[PET-MAD-S 1.6 (machine-learned potential)] La2Pd2O7 (Fd-3m): mean atomic volume = 13.2 Å3/atom
[HSE] monoclinic Ir1 Mo8 Nb4 Rh3 (Cm), -3% biaxial strain parallel to (001): mean atomic volume = 15.0 Å3/atom
[SevenNet-0 (machine-learned potential)] tetragonal B7 N1 P6 (I-4m2), +1.5% biaxial strain parallel to (001): mean atomic volume = 11.0 Å3/atom
[HSE] delafossite copper aluminum oxide (R-3m), +2% [0001] uniaxial strain: mean atomic volume = 10.1 Å3/atom [measured: unstrained CuAlO2 (R-3m): volume = 10.04 Å³/atom (diffraction)]
[SOGGA] rhombohedral C1 Si2 Sn7 (R3m): mean atomic volume = 27.6 Å3/atom
[TM] tetragonal Al4 Sc1 V2 (I4/mmm), pressurized to 8 GPa: mean atomic volume = 14.9 Å3/atom
[HISS] Ti4CdAg (Pmmn): mean atomic volume = 17.7 Å3/atom
[GGA-PBEsol] BaSnCuSe3 (P21/m): mean atomic volume = 26.2 Å3/atom
[GGA-PBEsol] trigonal Cl6 Cs1 Mn1 Y1 (P312): mean atomic volume = 32.9 Å3/atom
[r²SCAN] NbAlW2Ru4Co8 (I4mm): mean atomic volume = 12.3 Å3/atom
[rVV10] carbon tetrafluoride phase II: mean atomic volume = 12.6 Å3/atom [measured: volume = 13.28 Å³/atom (diffraction)]
[MACE-MPA-0 (machine-learned potential)] tetragonal Hg1 Ni1 Pt4 (P4/mmm): mean atomic volume = 15.7 Å3/atom